DFT results

According to PET-MAD-S 1.6 (machine-learned potential), GeSi5 (space group Imm2) (-1.5% uniaxial strain along [010]) has an orientation-averaged phonon thermal conductivity at 300 K of 65.57 W m⁻¹ K⁻¹ and a direction-averaged lattice contribution to the thermal conductivity at 300 K with every element isotopically pure of 72.13 W m⁻¹ K⁻¹.
At the DFT (PBEsol) level, CuMgPdY (space group F4̄3m) shows a room-temperature resistivity of 22.1 micro-ohm cm.
At the Stillinger-Weber (force field) level, Hg₄Se₂Te₃Zn (space group R3m) (remark: without LO-TO splitting) shows an ω_max(Γ) of 289 cm^-1.
According to HISS+SOC, BiCa₂Rb₂Sb (space group P4mm) (remark: doubtful) has a hole eff. mass (directional harmonic avg.) of 1.012 m_e.
According to PBEsol+DMFT, GeRu₄Si₃Sr₂ (space group Amm2) (under 2.5 GPa) has a largest lasting magnetic moment of any d shell in the paramagnetic regime of 0.053 μB, a maximum equal-time d-shell moment of 1.401 μB and a quasiparticle mass enhancement factor m*/m_b of 1.093.
At the PET-MAD-S 1.6 (machine-learned potential) level, CdIn₄O₈Zn (space group R3m) shows a bulk modulus B_0 of 149 GPa.
At the MACE-MPA-0 (machine-learned potential) level, FePd₇ (space group Fm3̄m) shows a formation energy per atom of -0.04 eV per atom.
At the DFT (r2SCAN) level, AlC₂Ta₂Zr (space group P6₃/mmc) shows a formation energy per atom of -0.78 eV per atom.
At the DFT-LDA level, monoclinic InSe shows a calculated lowest direct band-gap energy E_dir of 1.090 eV. Experimentally, InSe (rhombohedral, R3m) has a smallest direct gap of 1.35 eV.
At the r²SCAN+rVV10 level, InO₃Y (space group Pnma) (applied [001]–[010] shear of +0.75%) shows a calculated band gap E_g of 3.40 eV. Experiment gives unstrained InO3Y (P63cm) a band gap of 3.8 eV (powder, diffuse reflectance edge).
According to DFT (r2SCAN), MoNZr (space group P4/nmm) (under 4 GPa) has a ΔV/V of -1.507 %.
According to DFT (r2SCAN), Al₄AsBi₂Sb (space group I4̄) has a frequency of the lowest Γ-point optical mode (negative values denote imaginary frequencies) of 58.04 cm^-1.